Simulation summary

Ti5MoAu2 in P-4m2 / PBEsol / average DOS within approximately ±0.2 eV of the Fermi level 0.767 states/eV per atom / shear modulus (VRH average) 82.71 GPa / E_VRH 213.7 GPa / elastic constant C11 310.7 GPa / elastic constant C12 95.46 GPa / elastic constant C13 99.21 GPa
niobium hafnium sulfide NbHfS4 in P-6m2, hexagonal / r2SCAN+D3(BJ) / average DOS within approximately ±0.2 eV of the Fermi level 0.540 states/eV per atom
RhAuSn2 in P-3m1 / HSE12 / average DOS within approximately ±0.2 eV of the Fermi level 0.324 states/eV per atom
V3Rh2Pt in P4/mmm / r2SCAN+SOC / average DOS within approximately ±0.2 eV of the Fermi level 0.974 states/eV per atom
intermetallic AgPdSn in R-3m, rhombohedral / BEEF-vdW / average DOS within approximately ±0.2 eV of the Fermi level 0.386 states/eV per atom
intermetallic La2AgIn3 in P3m1, trigonal, at 1.5 GPa / WC / average DOS within approximately ±0.2 eV of the Fermi level 0.237 states/eV per atom
Ti2Mo2GeSi in P4mm, tetragonal / PBEsol / average DOS within approximately ±0.2 eV of the Fermi level 0.680 states/eV per atom / isotropically averaged Drude plasma energy 4.311 eV / intraband plasma energy for polarisation parallel to the basal plane 4.843 eV / ω_p ∥ c 2.973 eV / ρ × λ (directional average) 11.34 10⁻¹⁶ Ω m² / resistivity–mean free path product in the basal plane 9.441 10⁻¹⁶ Ω m²
intermetallic Pt7Zn in Fm-3m, cubic / HSE06 (remark: doubtful) / average DOS within approximately ±0.2 eV of the Fermi level 0.802 states/eV per atom
intermetallic MoGa in Cmcm, orthorhombic / BEEF-vdW / average DOS within approximately ±0.2 eV of the Fermi level 0.880 states/eV per atom / average Fermi velocity 3.354 10⁵ m/s
Ta3W2Nb in Cmm2 / HSE06 / average DOS within approximately ±0.2 eV of the Fermi level 0.785 states/eV per atom
fluorite-type LaH2, +2% biaxial strain in the (110) plane / r2SCAN+D4 / average DOS within approximately ±0.2 eV of the Fermi level 0.309 states/eV per atom / average Fermi velocity 5.272 10⁵ m/s / isotropically averaged Drude plasma energy 3.932 eV / ρ × λ (directional average) 17.50 10⁻¹⁶ Ω m² / strain energy E_s 5.188 meV/atom / average in-plane stress (tensile positive) 2.693 GPa; vs experimental value: LaH2 (Fm-3m): plasma energy 3.88 eV (film, ellipsometry)
Zr3N2 in R-3m, +2.4% uniaxial strain along [1-100] / HSE06 / average DOS within approximately ±0.2 eV of the Fermi level 0.296 states/eV per atom / strain energy E_s 8.840 meV/atom / uniaxial stress (tension positive) 8.065 GPa
BaSbAs in Amm2, orthorhombic, at 1.5 GPa / PBEsol (remark: doubtful) / average DOS within approximately ±0.2 eV of the Fermi level 0.296 states/eV per atom
tantalum zinc silicide TaZnSi2 in P4/mmm, tetragonal, on the lattice of TaZnAl2 / MS1 / average DOS within approximately ±0.2 eV of the Fermi level 0.625 states/eV per atom
BaScZn2Ge2 in P-3m1 / rSCAN / average DOS within approximately ±0.2 eV of the Fermi level 0.564 states/eV per atom
1T-NbTe2, -1.5% uniaxial strain along [1-100], other dimensions held / LDA / average DOS within approximately ±0.2 eV of the Fermi level 0.682 states/eV per atom / average Fermi velocity 4.339 10⁵ m/s